Formula	Space group	expt.	Method	Volume [Å³/atom]
orthorhombic yttrium chromium oxide Y2Cr3O12	C222	-	r²SCAN+U	17
triclinic Fe2(OH)3Cl	P-1	Fe2(OH)3Cl (Pnma): volume 11.50 Å³/atom (293 K, diffraction)	r²SCAN	11